Simulation summary

CaB6 (Pm-3m, #221) by r2SCAN meta-GGA -> mean atoms-in-molecules (AIM) charge on Ca 1.58 e, mean atoms-in-molecules (AIM) charge on B -0.26 e
Tl3BSe2S (P21/m) by r2SCAN+rVV10 -> per-atom electron population of the occupied Tl(6s) states 1.8, centroid of the occupied Tl 6s PDOS (E_VBM = 0) -4.77 eV, per-atom electron population of the occupied Tl(6p) states 1.0, per-atom electron population of the occupied B(2p) states 2.3, per-atom electron population of the occupied Se(4p) states 4.4, centroid of the occupied Se 4p PDOS (E_VBM = 0) -2.49 eV
YAuIn (P63/mmc, #194) by r2SCAN meta-GGA -> shortest Y–Au distance 2.91 angstrom, shortest In–In distance 3.11 angstrom
TeSeF (P-1, #2) by r2SCAN+rVV10 -> per-atom electron population of the occupied F(2p) states 5.6, fluorine 2p band centre (filled states only, Fermi level at zero) -5.12 eV
Fe6Al2B (Fm-3m, #225) by r2SCAN meta-GGA -> unscreened free-carrier plasma energy ħω_p 4.88 eV, lowest-energy plasmon 17.86 eV, plasmonic figure of merit −ε′/ε″ at 633 nm 0.25, solar-weighted absorptance of an optically thick sample 40 %, light transmittance τv of a 10 nm layer 29 %, absorptive part ε2 of the interband dielectric function averaged from 800 to 2500 nm 29
MoO3 (Pc, #7) by HSE06 hybrid DFT -> computed min. direct gap 3.61 eV, computed Eg (with SOC) 3.48 eV [measured: MoO3 (Pnma): optical gap 3.1 eV (commercial sample, approximate, optical absorption edge); MoO3 (orthorhombic alpha-MoO3, Pnma): smallest direct gap 3.2 eV (nanostructure, diffuse reflectance spectroscopy)]
NaMgIrH4 (P21/m, #11) by r2SCAN meta-GGA -> formation energy from the elements -0.44 eV atom⁻¹
C3H10NO5P (P21/c, #14) by r2SCAN+rVV10 shifted to the HSE06 gap -> direct absorption onset at α = 1 μm⁻¹ 6.82 eV, computed blueshift of the absorption onset from the bandgap 0.09 eV, direct absorption onset at α = 10 μm⁻¹ 8.02 eV, direct optical absorption coefficient α at λ = 589 nm 0.00 per μm, ideal solar cell efficiency η (thickness L = 0.5 μm, direct absorption) 0.0 %